DFT results

Within PBEsol, TaRu2Al (P4/mmm) is found to have a V/N of 14 Å3/atom.
Within PBE, Sn2Ge (Fm-3m) is found to have a V/N of 28 Å3/atom.
NaNbS2 (P63/mmc) was studied in PET-MAD-S 1.6 (machine-learned potential), where its V/N equals 18 Å3/atom. Experiment gives it a volume of 17.81 Å³/atom (diffraction).
cubic Laves phase LaIr2 was studied in PBEsol, where its V/N equals 19 Å3/atom. As measured, LaIr2 (Fd-3m) has a volume of 18.92 Å³/atom (diffraction).
body-centered cubic lithium metal (-4.5% isotropic strain within the (001) plane) was studied in WC, where its V/N equals 20 Å3/atom. Experimentally, unstrained Li (Im-3m) has a volume of 21.61 Å³/atom (293 K, diffraction).
Within PBEsol, LaPS4 (I-4) is found to have a V/N of 21 Å3/atom.
Within r²SCAN+rVV10, dibarium nitride (Ba2N) (R-3m) (at 0.5 GPa) is found to have a V/N of 34 Å3/atom. As measured, Ba2N (R-3m) at ambient pressure has a volume of 35.03 Å³/atom (293 K, diffraction).
Within PET-OMAD-S (machine-learned potential), AlB2-type yttrium diboride is found to have a V/N of 12 Å3/atom. Measurements on YB2 (P6/mmm) find a volume of 12.12 Å³/atom (diffraction).
Within PET-MAD-S 1.6 (machine-learned potential), Zr2MoN (P63/mmc) is found to have a V/N of 16 Å3/atom.
GaBAs2 (P-4m2) (-2.4% isotropic strain within the (001) plane) was studied in PBE, where its V/N equals 18 Å3/atom.
LaB6 (Pm-3m) (at 10 GPa) was studied in r2SCAN, where its V/N equals 10 Å3/atom. In experiments on LaB6 (Pm-3m) at ambient pressure, the volume is 10.26 Å³/atom (diffraction).
rock-salt quicklime (Fm-3m) (uniaxial [001] strain of +1.5%) was studied in PET-MAD-S 1.6+D3(BJ) (machine-learned potential), where its V/N equals 14 Å3/atom. As measured, unstrained CaO (Fm-3m) has a volume of 13.91 Å³/atom (diffraction).